Cs2MoCdF6 in Fm-3m; DFT (r2SCAN) (remark: doubtful); V/N: 19.2 Å³/atom
YScIn2N4 in Pm, +1.5% (001) biaxial strain; DFT (PBEsol); V/N: 12.9 Å³/atom
InGa3Al2P2As4 in P1, P1 configuration, 50% heteroatomic pairs; DFT (r2SCAN); V/N: 22.8 Å³/atom
thiogallate-type CdAl2S4, P = 2 GPa; DFT (PBE); V/N: 22.2 Å³/atom; vs expt.: CdAl2S4 (I-4) at ambient pressure: volume = 22.82 Å³/atom (diffraction)
AuB3P3 in Pm; GFN1-xTB (tight binding); V/N: 17.2 Å³/atom
SiC in P63/mmc; DFT (LDA); V/N: 8.3 Å³/atom; vs expt.: SiC (51-layer polytype, R3m): volume = 10.34 Å³/atom (diffraction)
GaB5N4As2 in P3m1, P = 2 GPa; DFT (LDA); V/N: 10.6 Å³/atom
antiperovskite Ca3NBi; PET-OMAD-S (machine-learned potential); V/N: 22.7 Å³/atom; vs expt.: volume = 23.36 Å³/atom (diffraction)